DFT results

Formula  Space group  Case  Theory  Remark  Result  expt.
Zr$_{6}$ZnGa intermetallic  #200  -  r²SCAN  −1.36 eV on another face  adsorption energy of H by r2SCAN -1.16 eV  -
BaMg$_{2}$Bi$_{2}$ intermetallic  #164  -  r²SCAN  -  volume 34.3 Å³ per atom  volume 33.63 Å³/atom (diffraction)
MoSc$_{8}$Si$_{7}$O$_{28}$  #8  -  r2SCAN0  -  formation energy -3.43 eV per atom  -
Sn$_{16}$PdCu$_{12}$Ca$_{3}$O$_{48}$  #42  -  HSE06  -  formation energy -1.43 eV per atom  -
Zr4Co2In5  P2/m  (001) surface  r²SCAN  -  surface energy 1.30 J/m²  -
LiCu2PSe4  Pmn21  -  r2SCAN+rVV10  -  mean surface energy of the equilibrium shape 0.40 J/m²; flatness of the equilibrium shape 1.082  -
Pt4Cu3Ge  I4/mmm  -  r²SCAN  -  magnetic moment 0.00 μB per atom  -
silver gold aluminum oxide AgAuAl$_{2}$O$_{4}$  #187  -  r²SCAN  -  formation energy -2.13 eV per atom  -
manganese iron gallium nitride Mn$_{2}$FeGaN  #12  -  r²SCAN  -  bulk modulus 128 GPa  -
cubic perovskite strontium metasilicate  -  -  DD-r2SCANH with spin-orbit coupling  -  calculated band gap 6.28 eV  -
HfGeSe$_{3}$  #148  -  r2SCAN+rVV10  -  volume 24.8 Å³ per atom  -
SnCuPTe  #160  (10$\bar{1}$4) surface plane  r2SCAN+rVV10  -  surface energy 0.61 J/m²  -